First-principles data

[r²SCAN] 9R-BaRuO3: electronic density of states near the Fermi level (within about 0.4 eV) = 0.588 states/eV per atom
[PET-OMat-S (machine-learned potential)] Pd2Ni (Immm), (110) surface, 10.8 Å film: surface formation energy = 1.44 J/m2
[r²SCAN] tetragonal Ba2AgZn4Al3 (P-4m2): unit-cell edge length a = 4.642 Å, c-axis lattice parameter = 10.56 Å
[MACE-MPA-0 (machine-learned potential)] Pb3CdSnS5 (R3m): formation energy = -0.50 eV per atom
[r²SCAN] rhombohedral In6AlP6As (R3m), neutral interstitial Li atom, supercell of 42 atoms: max. displacement of host atoms = 0.100 Å
[r2SCAN+SOC] Hf2SnS5Se, neutral Se-on-S antisite (site 2 of 5) in a sheet, 27-atom cell, from the pure elements (remark: doubtful: it includes the strain energy of another functional's geometry): energy of formation = 0.23 eV
[PET-MAD-S 1.6 (machine-learned potential)] monoclinic PdAl3 (P21/m), Al-site Zn (3-fold site), site fraction 1/36 (remark: doubtful): substitution energy E_sub = 0.01 eV
[PBEsol+DMFT] rhombohedral Ti2InS (R-3m), S-site Br, 25% Br-doped: largest long-lived d-shell local moment in the paramagnetic state = 0.240 μB, maximum short-time (τ = 0) d-shell moment = 1.705 μB
[r²SCAN] CoV, (110)-cut slab, ~10 Å thick: net magnetization = 0.74 Bohr magnetons per atom
[DFT-LDA] tetragonal Ni3ZnAl2 (110) (P4/mmm), 4.1 Å slab: work function = 4.73 eV
[PET-MAD-S 1.6 (machine-learned potential)] SrAuGa2Sn (Imm2), (100) surface, 4.4 Å film: surface formation energy = 0.72 J/m2
[HSE] orthorhombic ZnP2 (100) (Pna21), 4.6 Å slab: calculated direct band gap = 2.550 eV; vs experiment: bulk ZnP2 (P41212): smallest direct gap = 2.46 eV (optical spectra)